Computed values

hexagonal zinc(II) selenide (+5.4% shear strain between [11-20] and [1-100]) was studied in r2SCANh, where its calculated lowest direct bandgap equals 2.392 eV. When unstrained ZnSe (wurtzite, P63mc) is measured, the band gap is 2.8 eV (0 K, direct).

Al$_{3}$Mn$_{2}$Hf$_{2}$ (P6/mmm) was studied in HSE06 (remark: not the ground state), where its atomic volume equals 17.8 Å^3/atom.

InTl$_{3}$P$_{2}$Sb$_{2}$ (C2) was studied in PET-OMAD-S (machine-learned potential), where its G$_{VRH}$ equals 19.00 GPa, its isotropic Young's modulus in the Voigt–Reuss–Hill (VRH) scheme equals 49.89 GPa, its Poisson's ratio ν$_{H}$ in the Hill approximation equals 0.313, its polycrystalline longitudinal elastic wave velocity v$_{l}$ equals 3.181 km/s, its aggregate shear-wave velocity V$_{S}$ equals 1.661 km/s and its Debye temperature from elastic constants equals 175.8 K.

Within PBEsol, Rh4AlGaSi4 (C2/m) is found to have a polycrystalline longitudinal elastic wave velocity v$_{l}$ of 6.093 km/s, an aggregate shear-wave velocity V$_{S}$ of 2.930 km/s and a Debye temperature from elastic constants of 403.0 K.

Within PBEsol, MnPtF6 (R-3) (+2% uniaxial strain along [11-20]) is found to have a net spin moment of 0.00 μ_B/atom.

Within r²SCAN, SnRh (P6$_{3}$/mmc) (remark: doubtful) is found to have an average v$_{F}$ of 8.273 10⁵ m/s.

Within HSE06, HfRuIrAl (F-43m) (+1% uniaxial strain along [111]) is found to have a calculated lowest direct bandgap of 0.618 eV, a ΔE vs. the undeformed cell of 1.563 meV per atom and a longitudinal stress in uniaxial tension (+) or compression (−) of 3.428 GPa.

Within SevenNet-0 (machine-learned potential), BNbO$_{4}$ (F$\bar{4}$3m) is found to have a G$_{VRH}$ of 29.60 GPa, an isotropic Young's modulus in the Voigt–Reuss–Hill (VRH) scheme of 82.63 GPa, a second-order elastic constant C$_{11}$ of 159.7 GPa, a second-order elastic constant C$_{12}$ of 118.2 GPa, a second-order elastic constant C$_{44}$ of 37.57 GPa and a Poisson's ratio ν$_{H}$ in the Hill approximation of 0.396.

Within PBEsol, Li$_{2}$RbCs$_{3}$P$_{2}$ (Pm) is found to have a Debye temperature from elastic constants of 137.4 K.

SnNi$_{3}$ (I4/mmm) (-1% biaxial strain in the (110) plane) was studied in r2SCAN+rVV10, where its calculated electronic band gap equals 0.00 eV. Measurements on unstrained SnNi3 (P63/mmc) find a band gap of 0 eV (a metal, no gap).

Within PBEsol, InTlCu$_{2}$Se$_{4}$ (I$\bar{4}$) is found to have an aggregate shear-wave velocity V$_{S}$ of 1.793 km/s and a Debye temperature from elastic constants of 206.0 K.

Within rev-vdW-DF2, Sc$_{2}$Se$_{2}$Te (Immm) is found to have an atomic volume of 26.5 Å^3/atom.

Within PBEsol, AlIn$_{3}$PSb$_{3}$ (R3m) is found to have an atomic volume of 30.8 Å^3/atom.

Within r²SCAN, AuAg$_{3}$CsRbAs$_{2}$ (Cm) (remark: doubtful) is found to have a relative permittivity ε$_{r}$ (electronic contribution, averaged over directions) of 8.469 and a directionally averaged long-wavelength refractive index of 2.910.

calcium nitride (P$\bar{3}$m1) (-2.4% biaxial strain in the (10-10) plane) was studied in PBEsol, where its atomic volume equals 16.7 Å^3/atom.

Within r²SCAN, Mg4SiGeO8 (P3m1) (remark: without LO-TO splitting) is found to have a top zone-centre optical mode of 953 cm⁻¹.